Simulation summary

formula & symmetry & system & theory & remark & result & expt. \\
\hline
NbTaMo4 & Cmmm & +4.5% shear strain between [100] and [001] & HISS & - & computed band gap 0.00 eV & - \\
La2Rh3Ge & R-3m, No. 166 & - & PET-OMat-S (machine-learned potential) & - & volume 19.3 Å³/atom & - \\
In3Al5P6As2 & R3m, No. 160 & - & r²SCAN+rVV10 & doubtful: it includes the strain energy of another functional's geometry & energy of formation -0.53 eV/atom & - \\
ZrTiV4 & F-43m, No. 216 & - & PBEsol & - & Drude plasma energy (mean over directions) 4.083 eV; resistivity times mean free path, ρλ (mean over directions) 7.218 10⁻¹⁶ Ω m²; Poisson's ratio (Hill average) 0.489 & - \\
Bi2SeS & R3m, No. 160 & - & RPA@r²SCAN & doubtful: it includes the strain energy of another functional's geometry & energy of formation -0.18 eV/atom & - \\
LaAlSe2 & Pmn21, No. 31 & - & PBEsol & without LO-TO splitting & top optical phonon 328 cm-1 & - \\
CsSrF3 & R-3c & - & DD-r²SCANH+SOC & - & computed band gap 11.78 eV & - \\
Y6C3Se2S & C2/m, No. 12 & +1.5% biaxial strain parallel to (001) & PBEsol & - & volume 19.5 Å³/atom & - \\
B2 MnZn & Pm-3m, No. 221 & - & WC & - & density of states within about 0.2 eV of the Fermi level 0.774 states/eV per atom; mean Fermi velocity 3.208 10⁵ m/s; spin polarisation near the Fermi level -26.74 %; largest spin moment on one atom 3.159 μB & Mn0.50Zn0.50 (alloy, β1, CsCl type, Pm-3m): ordered moment = 3.4 μB (for Mn, canted, total Mn moment, neutron diffraction) \\
zinc blende MgSe & - & - & PBEsol & - & bulk modulus 48 GPa & MgSe (Fm-3m): bulk modulus = 62.8 GPa (powder, energy-dispersive X-ray diffraction under pressure) \\
Li2AlGaI8 & C2, No. 5 & - & LMBJ & doubtful & hole mass (harmonic mean over directions) 1.855 m_e & - \\
ZrSbSe & Immm, No. 71 & - & HSE06 & - & density of states within about 0.2 eV of the Fermi level 0.143 states/eV per atom & - \\
Mg4GeSe4S & Cm, No. 8 & - & HSE06 & - & computed band gap 1.51 eV & - \\
PbCd2S3 & Imm2 & +1.5% uniaxial strain along [001] & PBEsol & - & static permittivity 11.2 & - \\
Sc2TiCu3 & Cmmm & - & HSE03 & - & computed band gap 0.00 eV & - \\
CoNiAg & I4mm, No. 107 & - & r2SCAN & - & volume 13.0 Å³/atom & - \\
ZrSnC2 & P3m1, No. 156 & - & PET-OMAD-S (machine-learned potential) & - & bulk modulus 137 GPa & - \\
LiCuHgSnS4 & I-4 & - & r2SCAN & - & volume 22.0 Å³/atom & - \\
NbWO4 & Pm & - & HISS & doubtful: it includes the strain energy of another functional's geometry & energy of mixing from NbO2 and WO2 in the R3m structure 3.016 meV/atom & - \\
AlGa2PSb2 & I-4m2, No. 119 & - & SevenNet-l3i5 (machine-learned potential) & - & elastic constant C44 32.47 GPa; Poisson's ratio (Hill average) 0.302; Vickers hardness (empirical estimate) 3.988 GPa; longitudinal speed of sound in a polycrystal 4.495 km/s; transverse speed of sound in a polycrystal 2.396 km/s; elastic Debye temperature 267.2 K & - \\
In3AsSb2 & I-4m2, No. 119 & - & vdW-DF-cx & doubtful: it includes the strain energy of another functional's geometry & energy of formation -0.10 eV/atom & - \\
GaBAs2 & R3m, No. 160 & at 7.5 GPa & HSE06 & - & volume 16.9 Å³/atom & - \\
HfPdAgCd & F-43m, No. 216 & - & PET-OMAD-S (machine-learned potential) & - & lowest optical phonon at the zone centre (negative if imaginary) 104.2 cm⁻¹ & - \\
HfNi3 & Pm-3m, No. 221 & - & SOGGA & - & mean Fermi velocity 1.485 10⁵ m/s; shear modulus (Hill average) 90.89 GPa; Young's modulus (Hill average) 237.5 GPa; elastic constant C11 299.5 GPa; elastic constant C12 157.4 GPa; elastic constant C44 107.2 GPa & - \\